Computed values

Rb₂HgF₄ in I4/mmm, no. 139, at 1 GPa by r2SCAN => computed smallest valence-to-conduction band gap at the same k-point 3.900 eV
Al₂O₃ in R3̄, no. 148, -0.8% biaxial strain in the (0001) plane by PBEsol => computed smallest valence-to-conduction band gap at the same k-point 5.870 eV [experiment: unstrained Al2O3 (R-3c): band gap 9.6 eV (XPS valence edge plus core-level electron energy loss onset)]
cubic InAs in F4̄3m, no. 216, +1% uniaxial strain along [001] by r2SCAN (remark: doubtful: the gap is so narrow that the bands may be crossed or inverted) => computed smallest valence-to-conduction band gap at the same k-point 0.042 eV [experiment: unstrained InAs (cubic, F-43m): band gap 0.36 eV (300 K)]
ordered Si₀.₅Ge₂.₅P₄ in Pm, no. 6 by HSE06 => computed smallest valence-to-conduction band gap at the same k-point 0.310 eV
GeBiSbTe₄, nanosheet, -2% uniaxial strain in its plane, at right angles to a shortest lattice vector by PBEsol => computed smallest valence-to-conduction band gap at the same k-point 0.571 eV
geikielite (MgTiO₃), -3% uniaxial strain along [11-20] by PBE => computed smallest valence-to-conduction band gap at the same k-point 3.549 eV [experiment: unstrained MgTiO3 (geikielite, R-3): band gap 3.7 eV]
ordered W₀.₅Mo₀.₅Te₂ in P6̄m2, no. 187 by PBEsol => computed smallest valence-to-conduction band gap at the same k-point 0.829 eV
BaGeZr₂O₆ in Pmm2, no. 25 by HSE06@PBE => computed smallest valence-to-conduction band gap at the same k-point 4.736 eV